r2SCAN+rVV10 predicts that MoW3S8 (space group Imm2) (-3% biaxial strain in the (010) plane) (remark: doubtful) has a conduction-band effective mass of 0.49 mₑ. PBE gives TaMoIn6 (space group P4/mmm) (+1% biaxial strain in the (100) plane) a net magnetic moment μ of 0.12 μB/atom. PET-MAD-S 1.6+D3(BJ) (machine-learned potential) predicts that ordered Hg0.75Zn0.25S0.75Se0.25 (space group Pm) has a VRH shear modulus G of 16.01 GPa, an aggregate Young's modulus Y (VRH) of 44.02 GPa, a polycrystalline Poisson's ratio ν (Hill average) of 0.375, a longitudinal wave velocity of the polycrystalline aggregate of 3.365 km/s, a transverse elastic wave velocity in the polycrystal of 1.507 km/s and a θD from elastic constants of 173.6 K. PBEsol predicts that B4 MgO (-0.8% strain applied along the [11-20] axis) has a volume of 11.8 A^3/atom. In the lab, unstrained MgO (Fm-3m) shows a volume of 9.44 Å³/atom (diffraction). PBEsol predicts that CdLiBi (space group P4/nmm) has a single-crystal elastic constant C33 of 46.84 GPa, a single-crystal elastic constant C44 of 13.12 GPa, a polycrystalline Poisson's ratio ν (Hill average) of 0.329, a longitudinal wave velocity of the polycrystalline aggregate of 2.783 km/s, a transverse elastic wave velocity in the polycrystal of 1.405 km/s and a θD from elastic constants of 165.3 K. PBE+D4 gives In2S2Se (space group Cc) (remark: doubtful: it includes the strain energy of another functional's geometry) a ΔEf of -0.60 eV/atom. PBE gives a two-dimensional crystal of I2Sn (at the lattice parameters of PbI2) a lowest optical-branch frequency at the BZ center (negative for an imaginary mode) of 49.55 cm^-1. PBEsol gives Ru3Si (space group Fm-3m) (at the lattice parameters of Fe3Si) an avg. NN distance rNN of 2.395 Å and a mean Ru-site bond distance (CN = 8) of 2.395 Å. RPBE gives half-Heusler HfNiSi (+2.25% strain applied along the [001] axis) an E_strain of 5.074 meV/atom and a uniaxial stress (+ tensile, − compressive) of 4.304 GPa. PBEsol gives B2 AlRu (+1% (111) biaxial strain) a volume of 13.4 A^3/atom. When unstrained AlRu (Pm-3m) is measured, the volume is 13.39 Å³/atom (diffraction). vdW-DF-cx predicts that PbSe (space group P6_3/mmc) has a theoretical energy gap of 0.00 eV. When PbSe (phase not stated) is measured, the band gap is 0.26 eV (298 K, direct, at L, optical absorption). PBE+D3 gives β-quartz O2Si a theoretical energy gap of 5.55 eV. In experiments on O2Si (phase not stated), the band gap is 9.0 eV (300 K). PBE0 predicts that Mg3Zn3Ga4N8 (space group C2) has a theoretical energy gap of 3.05 eV. GFN1-xTB (tight binding) predicts that ordered MoS0.5Se1.5 (space group Pmn2_1) (-2.4% biaxial strain in (001), no Poisson relaxation) (remark: doubtful: it relaxed to a cell whose proportions differ from the given one's by over 8%) has a conduction-band effective mass of 0.86 mₑ. PBEsol gives AsNb (space group I4_1md) a VRH shear modulus G of 90.06 GPa, an aggregate Young's modulus Y (VRH) of 231.1 GPa, a single-crystal elastic constant C11 of 290.7 GPa, a single-crystal elastic constant C12 of 160.1 GPa, a single-crystal elastic constant C13 of 115.3 GPa and a single-crystal elastic constant C33 of 249.3 GPa. SevenNet-0 (machine-learned potential) gives ordered Sn0.5Ge0.5 (space group P6_3mc) a VRH shear modulus G of 11.98 GPa, an aggregate Young's modulus Y (VRH) of 32.76 GPa, a single-crystal elastic constant C11 of 57.23 GPa, a single-crystal elastic constant C12 of 32.67 GPa, a single-crystal elastic constant C13 of 32.97 GPa and a single-crystal elastic constant C33 of 58.57 GPa.